Computed values

HSE06 gives Ba<sub>2</sub>Zn(110) surface [I4/mmm] (14.3-Å-thick slab) a DOS near E<sub>F</sub> (about ±0.2 eV) of 0.939 states/eV per atom. r²SCAN gives BaScSn(100) surface [P4/nmm] (12.4-Å-thick slab) a mean nearest-neighbour (NN) spacing of 3.186 angstrom, a height difference between the highest and lowest nuclei in the film of 10.65 angstrom and a min. internuclear distance of 2.906 angstrom. GGA-PBEsol predicts that SnO<sub>2</sub> [P1] has a calculated largest energy gap near the Fermi level of 2.284 eV and a calculated E<sub>LUMO</sub> − E<sub>HOMO</sub> of 2.284 eV. When SnO2 (rutile, P42/mnm) is measured, the band gap is 3.8 eV (powder, UV-vis-NIR diffuse reflectance). GGA-PBEsol gives CsSrCl3 [P4/mbm] an E<sub>f</sub> of -2.36 eV per atom. GGA-PBEsol gives Tl2TiCl2Br4 [C2/m] a CBM effective mass of 1.51 mₑ. r²SCAN0 predicts that InGaB2N4 [I-42m] has a calculated largest energy gap near the Fermi level of 4.345 eV and a calculated E<sub>LUMO</sub> − E<sub>HOMO</sub> of 4.345 eV. r²SCAN+D3(BJ) gives neutral v<sub>Cl</sub> in Cs<sub>2</sub>SnCl<sub>6</sub> [P-3m1] (27-atom cell, μ<sub>i</sub> = μ<sub>i</sub>(pure element)) (remark: doubtful: it includes the strain energy of another functional's geometry) a formation enthalpy of 2.51 eV. LDA predicts that Ga<sub>Sn</sub> in HgSnBi<sub>2</sub> [Fm-3m] (sublattice concentration 1/8) (remark: doubtful) has a substitution energy E<sub>sub</sub> of -0.13 eV. TASK predicts that Re<sub>Mo</sub> (site 2 of 4) in a sheet of TiMo<sub>4</sub>S<sub>8</sub>Se<sub>2</sub> (sublattice concentration 1/8) (remark: doubtful) has a work function Φ of 5.40 eV. BLYP predicts that HfRuSi(100) surface [Pnma] (15.9-Å-thick slab) has a calculated electronic band gap of 0.00 eV. r²SCAN+rVV10 predicts that MoRh<sub>5</sub>Ga<sub>4</sub> [P4/mmm] has an E<sub>f</sub> of -0.61 eV per atom. HSE06 predicts that V<sub>3</sub>W<sub>3</sub>N<sub>4</sub> [P4mm] (remark: doubtful: it includes the strain energy of another functional's geometry) has an E<sub>f</sub> of -0.63 eV per atom. MACE-MPA-0 (machine-learned potential) gives ScGeNbO<sub>6</sub> [P4<sub>2</sub>nm] a bulk modulus B<sub>0</sub> of 179 GPa. GGA-PBEsol predicts that Sc<sub>3</sub>Cu<sub>7</sub>Zn<sub>2</sub> [R-3m] has a DOS near E<sub>F</sub> (about ±0.4 eV) of 0.673 states/eV per atom, a shear modulus (VRH average) of 48.24 GPa, a Young's modulus (Voigt–Reuss–Hill average) of 127.8 GPa, an elastic tensor component C<sub>11</sub> of 183.1 GPa, an elastic tensor component C<sub>12</sub> of 91.72 GPa and an elastic tensor component C<sub>13</sub> of 83.64 GPa. PBEsol+D3(BJ) gives Ag<sub>2</sub>HgGeS<sub>4</sub> [I-4] a CBM effective mass of 0.07 mₑ. HISS predicts that Hf<sub>8</sub>Sn [I4/mmm] has a calculated electronic band gap of 0.00 eV.